First-principles data

crystal, symmetry, case, measured, method, remark, result
wurtzite InAs, "P63mc, #186", -, "a = 4.274 Å (wurtzite); InAs (sphalerite, F-43m): density 5.66 g/cm³", DFT (PBEsol), -, cell length a 4.300 Å; unit cell dimension c 7.061 Å; density ρ 5.574 g/cm^3; nearest-neighbor distance averaged over all atoms 2.636 Å; average nearest-neighbor distance around In (CN = 4) 2.638 Å
monoclinic ordered Ga1.5Al0.5O3, "Cm, #8", -, "Ga1.5Al0.5O3 (alloy, monoclinic beta, C2/m): band gap 5.15 eV (film, XPS energy loss onset)", DFT (r2SCAN), -, theoretical max. energy gap near E_F 3.470 eV; theoretical HOMO-LUMO gap 3.470 eV
orthorhombic ordered Mg0.5Cd0.5S0.75Se0.25, "Cmmm, #65", "neutral oxygen at an interstitial site, -1% biaxial strain in the (010) plane ({001} in the parent tetragonal cell), 32-atom supercell, referenced to the pure elements", -, DFT (LDA), doubtful: it includes the strain energy of another functional's geometry, E_form -1.7 eV
trigonal C1 N2 V2 Zr1, "P3m1, #156", "sulfur atom occupying a nitrogen lattice site (next to 3 V and 3 Zr), dopant: S, 25%", -, rSCAN, -, density of states within about 0.4 eV of the Fermi energy 0.629 states/eV per atom
(110) orthorhombic Cu1 Sn4 surface, "Ccce, #68", slab thickness = 5.5 Å, -, MS2, -, density of states within about 0.2 eV of the Fermi energy 0.409 states/eV per atom
monoclinic ordered Ge0.5Si0.5O2, "P21/c, #14", "antimony atom occupying a silicon lattice site, 1 out of 6", -, DFT (PBEsol), -, "cell length a 5.224 Å; unit-cell parameter b 4.378 Å; unit cell dimension c 5.224 Å; ⟨d_NN⟩ (dopant site, 6-fold coordination) 2.031 Å; lattice volume change on a per-atom basis 5.647 %"
hexagonal Re1 Ru3, "P63/mmc, #194", "molybdenum atom occupying a rhenium lattice site, 1 out of 6", -, r2SCAN+rVV10, -, density of states within about 0.4 eV of the Fermi energy 0.701 states/eV per atom
rocksalt LiCl, -, -, volume 17.00 Å³/atom (diffraction), SevenNet-l3i5 (machine-learned potential), -, atomic volume 17 Å^3/atom